DFT results

Sr2Sc2O5 in C2/m, at 5 GPa by B1WC → calculated band-gap energy 4.71 eV
IrCo₃GeSi₃ in R3 by PET-OMat-S (machine-learned potential) → GH 83.86 GPa, Young's modulus (Voigt–Reuss–Hill average) 220.9 GPa, elastic modulus C11 309.4 GPa, elastic modulus C12 146.7 GPa, elastic modulus C13 137.0 GPa, elastic modulus C33 352.4 GPa
MoGe in Pm3̄m by r2SCAN (remark: without LO-TO splitting) → highest phonon wavenumber at q = 0 (without LO–TO splitting) 196 cm-1
ordered Mg₀.₂Cd₀.₈Te in I4̄ by PET-OMat-S (machine-learned potential) → bulk modulus B0 35 GPa
In₂S in Cmcm, -4.5% biaxial strain in the (001) plane by HSE12s → calculated band-gap energy 0.00 eV
W2SiGe in Pmmm by PET-OMAD-S (machine-learned potential) → bulk modulus B0 214 GPa
CdMnSe2 in Pmm2 by optB88-vdW+U (remark: not the ground state) → magnetic moment 1.25 μB/atom
Sc₂CoAg in P4/mmm, at 1.5 GPa by HSE06 → magnetic moment 0.26 μB/atom
Hf₂CSb in P6₃/mmc by HSE06 → bulk modulus B0 157 GPa
B₅N₃PAs in Imm2, +4.5% biaxial strain in the (100) plane by GFN1-xTB (tight binding) → calculated band-gap energy 1.33 eV
CaMgTe2 in R-3m by HSE06 → conduction-band effective mass 0.30 m0
Sc₂PBi in P6₃/mmc, +1.5% biaxial strain in the (11-20) plane by LDA (remark: doubtful: it relaxed to a cell whose proportions differ from the given one's by over 8%) → average DOS within approximately ±0.2 eV of the Fermi level 0.664 states/eV per atom, elastic strain energy 2.454 meV per atom, mean in-plane stress (negative in compression) 1.377 GPa
B8 BaO by r2SCAN → lowest zone-centre optic mode frequency (negative when imaginary) 79.18 cm-1, Tr(κL)/3 at 300 K 4.652 W/m-K, in-plane (⊥ c) lattice thermal conductivity at 300 K 4.372 W/m-K, c-axis lattice thermal conductivity at 300 K 5.211 W/m-K, orientation-averaged phonon thermal conductivity at 300 K for isotopically pure material 4.664 W/m-K [measured: BaO (Fm-3m): thermal conductivity = 2.3 W/(m K) (300 K), thermal conductivity = 3 W/(m K) (300 K, experimental value quoted from Landolt-Börnstein)]
Ba₂Te₂Se₃S in Fmm2 by LDA (remark: doubtful: it includes the strain energy of another functional's geometry) → formation energy referenced to the P4mm phases of BaTeSe₂ and BaTeS₂ 7.035 meV per atom
LuCoSi in P4/nmm by PET-OMat-S (machine-learned potential) → V/N 16.5 Å^3/atom
Cu₂SnCl₆ in R3 by TASK (remark: doubtful) → orientationally averaged effective hole mass (harmonic average) 4.068 m0